[r2SCAN] V2Fe3Si (P63/mmc), (10-10) surface, 4.0 Å film (remark: doubtful): total magnetic moment per atom = 0.99 μB per atom
[TM] MnFeNiGa (F-43m, No. 216): total magnetic moment per atom = 1.00 μB per atom; vs lab value: saturation moment per atom = 0.8625 μB (5 K, SQUID magnetometry)
[r2SCAN] Ti2CuAl3 (P6_3/mmc, No. 194): total magnetic moment per atom = 0.28 μB per atom
[PBEsol+SOC] FeCoNi3Pt3 (C2/m, No. 12): total magnetic moment per atom = 1.00 μB per atom
[r2SCAN] CuHgO2 (C2/m, No. 12): total magnetic moment per atom = 0.25 μB per atom
[PBEsol] Cr (Im-3m), (311) surface, 4.7 Å film (remark: doubtful): total magnetic moment per atom = 0.29 μB per atom
[PBEsol] TiRu, thin film exposing the (110) face, about 9 Å thick, with Fe for the outermost Ti: total magnetic moment per atom = 0.89 μB per atom
[r2SCAN] CoPt2 (P-62m, No. 189), (10-10) facet, 18.9 Å film: total magnetic moment per atom = 0.97 μB per atom
[HSE06] NaMgCuF6 (P312, No. 149): total magnetic moment per atom = 0.22 μB per atom
[r2SCAN] BaMn2Ge2 (I4/mmm, No. 139): total magnetic moment per atom = 1.23 μB per atom
[r2SCAN] VHf2Se4S2 (C2/m, No. 12): total magnetic moment per atom = 0.12 μB per atom
[rVV10] MnSnSe4 (C2/m), sheet, 1 layer: total magnetic moment per atom = 0.46 μB per atom